First-principles data

Calculations on Sn2GePb (P-6m2) (-0.8% (10-10) biaxial strain) with HSE06 yield a theoretical band-gap energy of 0.00 eV.

Calculations on SnZrHfO6 (I4mm) with HSE06 yield a theoretical minimum direct band gap of 3.433 eV.

With SevenNet-0+D3(BJ) (machine-learned potential), we obtain for C6H4BClF3AsO2 (C2/c) a G_VRH of 5.34 GPa, a Hill-averaged Young's modulus of 13.77 GPa and a Voigt-Reuss-Hill Poisson ratio ν_VRH of 0.289.

With r2SCAN+D3(BJ), we obtain for C10H10Cl4N2Pt (C2/m) (at p = 3 GPa) an atomic volume of 10.3 A^3/atom. Measurements on C10H10Cl4N2Pt (C2/m) at ambient pressure find a volume of 11.74 Å³/atom (173 K, diffraction).

Calculations on magnesium telluride (MgTe) (F-43m) (under uniaxial strain of -3% in the [111] direction) with LDA yield a median of the optical transition energies of 4.854 eV, a strain energy per atom of 4.065 meV atom⁻¹ and an axial stress under uniaxial loading (tensile positive) of -1.290 GPa.

With HSE06, we obtain for WV2Ti (Immm) (-1% (100) biaxial strain) a theoretical band-gap energy of 0.00 eV.

With r2SCAN, we obtain for Ga2CaSr2As4 (C2/m) (-2.4% (001) biaxial strain) an atomic volume of 24.5 A^3/atom.

With r2SCAN, we obtain for Gd4Rb3CsTe8 (R-3m) an elastic tensor component C33 of 49.21 GPa, an elastic tensor component C44 of 18.95 GPa, a maximum local spin moment of 7.060 μB, a Voigt-Reuss-Hill Poisson ratio ν_VRH of 0.251, a longitudinal wave speed cL in a polycrystal of 3.084 km s⁻¹ and a polycrystalline transverse sound velocity of 1.779 km s⁻¹.